DFT results

hexagonal ZrSiC$_{2}$ (P6$_{3}$mc, no. 186); PET-OMAD-S (machine-learned potential); enthalpy of formation 0.01 eV per atom
tetragonal CsSrH$_{2}$F (P4/mmm, no. 123); PBEsol (remark: doubtful); directionally averaged hole effective mass (harmonic mean) 0.664 mₑ
BaSc2Te4 (Cccm); r2SCANh+SOC; theoretical E$_{g}$^dir 2.342 eV
beta-beryllium monoxide, +1% strain along [001], no Poisson relaxation; LDA; theoretical bandgap 7.09 eV; vs experiment: unstrained BeO (wurtzite, P63mc): band gap 10.6 eV
orthorhombic Ti$_{3}$Nb$_{2}$Zn (Cmmm, no. 65), cell parameters taken from Ti$_{3}$Mo$_{2}$Zn; PBEsol (remark: doubtful); e-ph coupling constant 1.271; electronic mean free path at room temperature 1.391 nm
Zr2VSe3Te3 (P3m1); r2SCAN+rVV10; enthalpy of formation -1.10 eV per atom
monoclinic ordered MgSn$_{2}$TeS$_{0.5}$Se$_{1.5}$ (Cm, no. 8); HSEsol (remark: doubtful: the k-points may have missed a band edge, or a crossing of bands); theoretical bandgap 0.23 eV
Ga5PAs4 (I-4m2); GW (G0W0 from HSE06); theoretical E$_{g}$^dir 1.877 eV; vs experiment: GaP0.2As0.8 (alloy, F-43m): band gap 1.67 eV (polycrystal, 1e+17 carriers per cm³, 300 K, direct, electroreflectance)
AgIn2AsS2 (I-4m2), at 4 GPa; r²SCAN; theoretical E$_{g}$^dir 0.373 eV
orthorhombic ordered Cs$_{0.25}$Rb$_{0.25}$Li$_{0.5}$I (Imm2, no. 44), +2% biaxial strain parallel to (100), zero out-of-plane strain; PBEsol; mean electronic dielectric constant ε$_{∞}$ 3.131; orientationally averaged refractive index in the long-wavelength limit 1.769
triclinic Fe$_{2}$AsPTe$_{2}$ (P$\bar{1}$, no. 2); N12; maximum phonon frequency at Γ (simulation cell) 438.0 1/cm; ΔE$_{mix}$ vs. P21/c FePTe and P21/c FeAsTe 7.845 meV atom⁻¹
orthorhombic Sc$_{4}$AsP$_{2}$Te (Cmmm, no. 65); PBEsol; wavenumber of the lowest-lying optical phonon at the Brillouin zone centre (negative if imaginary) 106.0 1/cm
trigonal Al$_{2}$C (P$\bar{3}$m1, no. 164); r2SCAN+rVV10; N(E) within ~0.2 eV of E$_{F}$ 0.137 states/eV per atom
tetragonal Mg$_{2}$TiAl (P4/mmm, no. 123); r²SCAN; resistivity ρ at 300 K 14.7 μΩ·cm
InGa3As3Sb (Pm); optPBE-vdW; enthalpy of formation -0.23 eV per atom
orthorhombic Mo$_{4}$Pt$_{3}$Ag (Cmm2, no. 35); sX-LDA; theoretical bandgap 0.00 eV
cubic ordered Hf$_{0.25}$Ti$_{0.75}$P (Pm$\bar{3}$m, no. 221); PET-OMAD-S (machine-learned potential) (remark: without LO-TO splitting); ω$_{max}$(Γ) 414 1/cm
orthorhombic NiB (nickel monoboride) (Pnma, no. 62); optB88-vdW; N(E) within ~0.2 eV of E$_{F}$ 0.400 states/eV per atom
rhombohedral Cd₅SSeTe₃ (R3m), constrained to the Hg₅SSeTe₃ lattice; HISS; theoretical E$_{g}$^dir 1.338 eV
Rb2K2Sr3CaSb4 (Fmm2); SG4 (remark: doubtful: it includes the strain energy of another functional's geometry); enthalpy of formation -0.70 eV per atom
trigonal ordered K$_{1.5}$Na$_{0.5}$Mo$_{0.5}$W$_{0.5}$O$_{4}$ (P3m1, no. 156); r2SCAN+D3(BJ)-ATM; mean atomic volume 16.7 A^3/atom
monoclinic SrN$_{3}$Cl (P2$_{1}$/m, no. 11); PBEsol (remark: doubtful); directionally averaged hole effective mass (harmonic mean) 7.035 mₑ
trigonal ordered Cd$_{0.5}$Hg$_{0.5}$Se$_{0.25}$Te$_{0.75}$ (P3m1, no. 156); PET-OMat-S (machine-learned potential); incompressibility 35 GPa
LaC8 (P6/mmm); N12-SX; N(E) within ~0.2 eV of E$_{F}$ 0.135 states/eV per atom